Within HSE06@PBE, the ordered Cd0.5Zn0.5Se (11-20) surface (space group No. 156) (slab thickness = 6.3 Å) is found to have a calculated smallest direct gap of 2.704 eV. Measurements on bulk Cd0.5Zn0.5Se (alloy, F-43m) find a band gap of 2.1 eV (experimental value quoted from Adachi's 2009 compilation).

Within HSE06@PBE, the ordered In0.2Ga0.8P0.6As0.4 (010) surface (space group No. 8) (slab thickness = 5.9 Å) is found to have a calculated smallest direct gap of 1.423 eV.

Within DFT (PBEsol), LiC (space group No. 71) is found to have a calculated smallest direct gap of 3.447 eV.

the NaBiS2 (11-20) surface (space group No. 166) (slab thickness = 8.1 Å) was studied in HSE06 hybrid DFT, where its calculated smallest direct gap equals 2.755 eV. When NaBiS2 (alloy, Fm-3m) is measured, the band gap is 1.4 eV (nanostructure, optical absorption).

the ordered CdS0.5Se0.5 (11-20) surface (space group No. 156) (slab thickness = 8.6 Å) was studied in HSE06 hybrid DFT, where its calculated smallest direct gap equals 2.615 eV.

the Mg3P2 (111) surface (space group No. 224) (slab thickness = 10.4 Å) was studied in PBE+D3, where its calculated smallest direct gap equals 1.317 eV. As measured, bulk Mg3P2 (Ia-3) has a band gap of 1.6 eV (approximate value).

Within DFT-LDA, ordered Mg0.8Zn0.2O (space group No. 12) is found to have a calculated smallest direct gap of 3.706 eV.

Within HSE06 hybrid DFT, the BC8 Si (110) surface (H-capped slab of thickness 9.3 Å) is found to have a calculated smallest direct gap of 1.180 eV. In the lab, bulk Si (Ia-3) shows a band gap of 0.03 eV (far-infrared transmission).

GePtS2Se2 (space group No. 10) was studied in r²SCAN+rVV10, where its calculated smallest direct gap equals 0.512 eV.

Within HSE06@PBE, the monoclinic HfO2 (010) surface (space group No. 14) (slab thickness = 10.3 Å) is found to have a calculated smallest direct gap of 3.284 eV. In experiments on bulk HfO2 (monoclinic, P21/c), the smallest direct gap is 5.61 eV (powder, 300 K, diffuse reflectance).

Within DFT (PBEsol), the (010) surface of MgCd2ZnS4 (space group Cm) (10.0 Å film) is found to have a calculated smallest direct gap of 2.185 eV.

the cotunnite SrF2 (001) surface (slab thickness = 3.7 Å) was studied in DFT (PBEsol), where its calculated smallest direct gap equals 7.075 eV.